Hf$_{6}$GeAs$_{2}$ in P3 was studied in HSE, where its calculated band gap equals 0.00 eV. HgVS$_{2}$ in Pmc2$_{1}$ (spins alternating (100) planes) was studied in HSE06+D3(BJ), where its calculated band gap equals 0.00 eV. Within PBEsol+DMFT, CrPt$_{12}$Zn$_{3}$ in P4/mmm (-1% biaxial strain in the (001) plane) is found to have a calculated band gap of 0.00 eV. Li$_{2}$HPS$_{4}$ in P1 (-3% uniaxial strain along [100], other dimensions held) was studied in PBEsol+D3, where its calculated band gap equals 2.50 eV. Within SCAN, LaPtSbO$_{6}$ in P312 (-0.8% biaxial strain in the (10-10) plane) is found to have a calculated band gap of 2.94 eV. Within HSEsol, AgZrNO in P4/mmm is found to have a calculated band gap of 0.00 eV. Within HSE, Ca$_{4}$Ir$_{2}$Pt$_{2}$AlGa in C2 is found to have a calculated band gap of 0.00 eV. Within HSE, Li$_{2}$YScTe$_{4}$ in Imma is found to have a calculated band gap of 1.35 eV. P in Immm (at 4 GPa) was studied in vdW-DF-cx, where its calculated band gap equals 0.00 eV. When P (black, Cmce) at ambient pressure is measured, the band gap is 0.34 eV (298 K, thermal gap). Within rev-vdW-DF2, WMo$_{2}$Se$_{4}$Te$_{2}$ in P3m1 (+2.4% uniaxial strain along [11-20]) is found to have a calculated band gap of 0.43 eV. CSe$_{2}$ in P4$_{2}$/mnm was studied in HSE06+D3, where its calculated band gap equals 3.23 eV. Within r²SCAN, HgPb$_{3}$Se$_{2}$Te$_{2}$ in Cmmm is found to have a calculated band gap of 0.00 eV. SiSe$_{2}$ in C2/c was studied in HSE, where its calculated band gap equals 1.69 eV. Experimentally, SiSe2 (phase not stated) has a band gap of 2.4 eV. SrLa$_{2}$SnO$_{6}$ in R3 (R3 order with 71% unlike pairs) was studied in DD-PBE0 (remark: doubtful: a label or description may not fit the structure that was computed), where its calculated band gap equals 5.64 eV. Within HSE, Ti$_{2}$Ir$_{6}$B in Fm$\bar{3}$m is found to have a calculated band gap of 0.00 eV. SbInPAs in R3m (at 1 GPa) was studied in LDA+SOC, where its calculated band gap equals 0.00 eV. Within TM, VTi$_{5}$C$_{6}$ in C2/m (+1.5% biaxial strain in the (100) plane, other dimensions held) is found to have a calculated band gap of 0.00 eV. Within rSCAN, zinc-blende NbN in F$\bar{4}$3m (at 1.5 GPa) is found to have a calculated band gap of 0.00 eV. In the lab, NbN (phase not stated) at ambient pressure shows a band gap of 0 eV (a metal, no gap). KTlCa2Br6 in R3 was studied in HSE, where its calculated band gap equals 5.09 eV. Within HSE06+D3, C$_{3}$H$_{3}$BrO$_{2}$ in Cmc2$_{1}$ (at 2 GPa) is found to have a calculated band gap of 4.01 eV. Within HSE, NiAs-type MgTe (+2% uniaxial strain along [11-20]) is found to have a calculated band gap of 1.42 eV. Measurements on unstrained MgTe (F-43m) find a band gap of 3.5 eV (quoted in the Experimental column of Table 1). Mo$_{5}$Ge$_{3}$ in I4/mcm (-2.25% uniaxial strain along [110], other dimensions held) was studied in HSEsol, where its calculated band gap equals 0.00 eV. When unstrained Mo5Ge3 (I4/mcm) is measured, the band gap is 0 eV (metallic, no gap). Within M06-SX, β-SnSe in Cmcm (+3% biaxial strain in the (001) plane) is found to have a calculated band gap of 0.68 eV. When unstrained SnSe (orthorhombic (GeS-type, Pnma)) is measured, the band gap is 0.89 eV (single crystal, 300 K, optical absorption). TaPd$_{3}$ in Pmmn (on the lattice of TaNi3) was studied in HSE, where its calculated band gap equals 0.00 eV. B$_{3}$P$_{2}$As in Pmm2 (at 4 GPa) was studied in GW (G₀W₀@PBE), where its calculated band gap equals 1.71 eV. AgGaTe$_{2}$ in I$\bar{4}$2d (at 1 GPa) was studied in GGA-PBEsol, where its calculated band gap equals 0.34 eV. In the lab, AgGaTe2 (chalcopyrite, I-42d) at ambient pressure shows a band gap of 1.35 eV. Within GW (G₀W₀@HSE06), LiAs$_{3}$O$_{8}$ in C2/m (-1.5% biaxial strain in the (001) plane) is found to have a calculated band gap of 4.85 eV. Within HSE, Y3LuSc2O9 in P3m1 (on the lattice of La3LuSc2O9) is found to have a calculated band gap of 4.61 eV. Within HSE, ThCuPO in P4/nmm (+2% biaxial strain in the (110) plane) is found to have a calculated band gap of 0.00 eV. Within SCAN, PdCu$_{4}$In in F$\bar{4}$3m is found to have a calculated band gap of 0.00 eV. NiGe in C2/m was studied in HSE, where its calculated band gap equals 0.00 eV. Within HSE, chalcopyrite CuGaS2 in I-42d is found to have a calculated band gap of 2.20 eV. Experiment gives it a band gap of 2.43 eV.